Simulation summary

Within vdW-DF, hcp Al (P63/mmc) is found to have an average volume per atom of 17.4 Å3/atom. When Al (Fm-3m) is measured, the volume is 16.60 Å³/atom (diffraction).
corderoite (Hg3S2Cl2) (I2_13) (at a pressure of 1 GPa) was studied in PBE+D3(BJ), where its average volume per atom equals 24.2 Å3/atom. In experiments on Hg3S2Cl2 (I213) at ambient pressure, the volume is 25.60 Å³/atom (diffraction).